Computed values

Within MACE-MPA-0 (machine-learned potential), MgCdZn2O4 (space group R3m, rhombohedral) (+2% uniaxial strain along [0001], other dimensions held) is found to have a strain energy E_s of 3.325 meV/atom and a uniaxial stress (tension positive) of 3.922 GPa.

Within rMS-RPBEl, MgLa3Ce3Sn (space group P-4m2) is found to have a magnetic moment per atom of 0.53 μ_B/atom.

KO (space group P63/mmc, hexagonal) was studied in DFT (LDA), where its mean atomic volume equals 16.1 A^3/atom. In the lab, KO (Cmce) shows a volume of 19.10 Å³/atom (diffraction).

Within DFT-PBEsol, Mg3NbO4 (space group Cmmm, orthorhombic) is found to have a formation enthalpy of -2.36 eV atom⁻¹.